hexagonal AsClInLi (space group P-6m2, No. 187), on the lattice of LiInPCl / DFT (r2SCAN) / near-Fermi-level density of states (DOS, window half-width ≈ 0.2 eV) 0.703 states/eV per atom / ⟨v_F⟩ 2.493 10⁵ m/s
tetragonal Au4O4V (space group I-42m, No. 121) / DFT (r2SCAN) / near-Fermi-level density of states (DOS, window half-width ≈ 0.2 eV) 0.324 states/eV per atom
Hf2Ti3SiCN3 (space group Imm2), at 6 GPa / DFT (PBEsol) / near-Fermi-level density of states (DOS, window half-width ≈ 0.2 eV) 0.396 states/eV per atom
AgCuSn (space group I4/mmm) / PBEsol+D3(BJ) / near-Fermi-level density of states (DOS, window half-width ≈ 0.2 eV) 0.281 states/eV per atom
tetragonal GeSi (space group I-4m2, No. 119) / LAK / near-Fermi-level density of states (DOS, window half-width ≈ 0.2 eV) 0.332 states/eV per atom / ⟨v_F⟩ 13.86 10⁵ m/s
rock-salt titanium mononitride (space group Fm-3m, No. 225) / vdW-DF / near-Fermi-level density of states (DOS, window half-width ≈ 0.2 eV) 0.419 states/eV per atom / ⟨v_F⟩ 7.036 10⁵ m/s
rhombohedral AgAl (space group R-3m, No. 166) / DFT (PBE) / near-Fermi-level density of states (DOS, window half-width ≈ 0.2 eV) 0.359 states/eV per atom / G_VRH 21.20 GPa / Hill-averaged Young's modulus 58.87 GPa / relative energy E_rel (reference: P4/mmm structure) -26.94 meV atom⁻¹ / Poisson's ratio (Hill) 0.389 / longitudinal wave velocity of the polycrystalline aggregate 4.198 km/s
NbSi (space group Cmmm) / DFT (PBEsol) / near-Fermi-level density of states (DOS, window half-width ≈ 0.2 eV) 0.517 states/eV per atom / ⟨v_F⟩ 7.211 10⁵ m/s
L12 NbRu3, -1.6% biaxial strain in the (001) plane / DFT (r2SCAN) / near-Fermi-level density of states (DOS, window half-width ≈ 0.2 eV) 1.048 states/eV per atom / ⟨v_F⟩ 5.079 10⁵ m/s / E_strain 8.683 meV atom⁻¹ / ⟨σ_∥⟩ (tension positive) -6.446 GPa
cubic TaZn2 (space group Fd-3m, No. 227), on the lattice of HfZn2 / DFT (PBE) / near-Fermi-level density of states (DOS, window half-width ≈ 0.2 eV) 0.450 states/eV per atom
Cr2Te3 (space group R-3) / DFT (PBE) / near-Fermi-level density of states (DOS, window half-width ≈ 0.2 eV) 0.290 states/eV per atom / electron spin polarization in an energy window around E_F 82.14 % / highest spin moment of any atom 3.173 μB [expt.: Cr2Te3 (trigonal, Cr-deficient NiAs-type, P-31c): ordered moment 2.6 μB (for Cr, neutron diffraction)]
cubic Cu (copper) (space group Fm-3m, No. 225) / DFT (r2SCAN) / near-Fermi-level density of states (DOS, window half-width ≈ 0.2 eV) 0.284 states/eV per atom / ⟨v_F⟩ 11.50 10⁵ m/s / G_VRH 56.20 GPa / Hill-averaged Young's modulus 151.2 GPa / elastic tensor component C11 199.5 GPa / elastic tensor component C12 143.8 GPa [expt.: shear modulus 46 GPa (fcc), Young's modulus 130 GPa (fcc, 298 K), C11 168.3 GPa (fcc), C12 124.9 GPa (fcc)]
VGe2Sb (space group R3m), +1.2% biaxial strain in the (0001) plane / DFT (LDA) / near-Fermi-level density of states (DOS, window half-width ≈ 0.2 eV) 0.742 states/eV per atom / ⟨v_F⟩ 2.460 10⁵ m/s / E_strain 2.310 meV atom⁻¹ / ⟨σ_∥⟩ (tension positive) 1.552 GPa
body-centered cubic molybdenum / DFT (LDA) / near-Fermi-level density of states (DOS, window half-width ≈ 0.2 eV) 0.623 states/eV per atom / ⟨v_F⟩ 8.088 10⁵ m/s
trigonal TiS2 (titanium(IV) sulfide) (space group P-3m1, No. 164), +1.5% biaxial strain in the (0001) plane / GFN1-xTB (tight binding) (remark: doubtful: it relaxed to a cell whose proportions differ from the given one's by over 8%) / near-Fermi-level density of states (DOS, window half-width ≈ 0.2 eV) 0.416 states/eV per atom / ⟨v_F⟩ 0.984 10⁵ m/s / E_strain 3.229 meV atom⁻¹ / ⟨σ_∥⟩ (tension positive) 1.772 GPa
trigonal MoPtSeTe3 (space group P3m1, No. 156) / DFT (PBEsol) / near-Fermi-level density of states (DOS, window half-width ≈ 0.2 eV) 0.410 states/eV per atom